First-principles data

Crystal, Symmetry, Case, Functional, Cell volume per atom [Å³/atom], experiment
Hf4CoAl, "I422, #97", -, AM05, 18, -
Ca2In4S7O, "R3m, #160", -, DFT-r2SCAN, 23, -
PdPtAgGa, "I4/mmm, #139", -, r2SCAN+SOC, 15, -
K3ClBr2, P-3m1, -, DFT-r2SCAN, 34, -
Ac2O3, "P-3m1, #164", -, DFT-HSE06, 18, volume 18.16 Å³/atom (diffraction)
Ti2Bi5S12, "C2/m, #12", -, MACE-MPA-0 (machine-learned potential), 25, -
LiLa2O3H, "Immm, #71", -, WC, 12, -
Li2PtIn, "F-43m, #216", -, SevenNet-l3i5 (machine-learned potential), 16, -
GaSbTe3, P21/m, -, MACE-MPA-0 (machine-learned potential), 33, -
Mg2STe, P3m1, +0.75% biaxial strain in the (0001) plane, CAM-B3LYP, 28, -
ScCdAg2, "P4mm, #99", -, DFT (LDA), 18, -
Au2MgSiO4, "C2/m, #12", -, optB88-vdW, 12, -